Simulation summary

Formula  Space group  System  Theory  Volume per atom [Å^3/atom]  experiment
tetragonal BaO2  I4/mmm  +2% uniaxial strain along [100]  optB88-vdW  17.1  unstrained BaO2 (I4/mmm): volume 16.52 Å³/atom (diffraction)
GaAlSb₂  P4̄m2  -  DFT (PBE)  30.4  -
CdCl2  R-3m  -  PBE+D3(BJ)  25.0  volume 24.94 Å³/atom (diffraction)
Ca2H2ClBr  P4mm  -  PBE+D3(BJ)  17.5  -